At the HSE level, AlBCu2Se4 in I-4 shows a calculated minimum direct band gap of 2.65 eV, a calculated SOC-corrected band gap of 2.60 eV, a volumetric mass density of 5.14 g cm⁻³ and an energy relative to competing phases of 14 meV atom⁻¹.
According to r²SCAN, N2OZr2 in C2/m has a volume of 12.2 Å³ per atom.
Experiment gives CaSiN2 (Pbca) a volume of 12.11 Å³/atom (150 K, diffraction). According to r²SCAN, calcium silicon nitride (CaSiN2) in I-42d has a volume of 12.0 Å³ per atom.
At the r2SCAN+rVV10 level, NbTe4W in Cm shows a volumetric mass density of 8.34 g cm⁻³, an energy relative to competing phases of 18 meV atom⁻¹, a cohesive energy of the solid of 4.51 eV per atom and a DOS(EF) of 0.38 per eV per atom.
According to HSE, KThAsSe in R3m has a calculated band gap Eg of 2.31 eV.
At the r2SCAN+rVV10 level, Bi30PbS8Se40Tc in P1 shows a ΔEf of -0.36 eV per atom.
In experiments on TiO2 (rutile, P42/mnm), the density is 4.25 g/cm³ (from X-ray cell) and the cohesive energy is 6.6 eV per atom. According to r²SCAN, TiO2 in C2/m has a volumetric mass density of 3.53 g cm⁻³ and a cohesive energy of the solid of 6.75 eV per atom.
At the r2SCAN+rVV10 level, lead chloride iodide (PbICl) in Pnma shows a volume of 30.1 Å³ per atom.
According to HSE06+D3, Ga2SeS in R3m has a volume of 22.3 Å³ per atom.
According to r2SCAN+D4, orthorhombic silicon disulfide has a B0 of 16 GPa.
At the r2SCAN+U+rVV10 level, a (0 0 1)-oriented MnMoO6Te surface in P21212 shows a surface formation energy of 0.28 J/m2.
At the r2SCAN+rVV10 level, the (0 1 0) surface of arsenic monosulfide (AsS) in Pbcn shows a surface formation energy of 0.23 J/m2.
At the r²SCAN level, NiPt3W2 in C2/m shows a calculated band gap Eg of 0.00 eV.
According to r²SCAN, Ba2Sr3BiCuTi5O18 in P3 (remark: the magnetic order is undecided) has a highest magnetic moment on any atom of 1.02 μB, a μ_0M_s of 0.06 T and a ferromagnetic stabilization energy relative to the lowest competing magnetic order of 0.0 meV per magnetic atom.
At the r²SCAN level, MnPt12Sn3 in P4/mmm shows a volume of 16.0 Å³ per atom.
At the a learned potential, on a structure that the potential relaxed and DFT didn't level, La3Ni4Y in P3m1 shows a MLIP-relaxed volume (no DFT relaxation) of 24.63 Å³ per atom, a MLFF formation energy E_form of the MLFF-optimised structure without DFT re-optimisation of -0.245 eV per atom and a ΔE_MLIP vs. competing phases (MLIP-relaxed, not DFT-relaxed) of 86 meV atom⁻¹.